(C4H14N2)(ClO4)2 (C2/m): theory against experiment

### Volume
| source | value | notes |
|---|---|---|
| expt. | 9.68 Å³/atom | 296 K, diffraction |
| r2SCAN+D4 | 9.21 Å³/atom | calculated |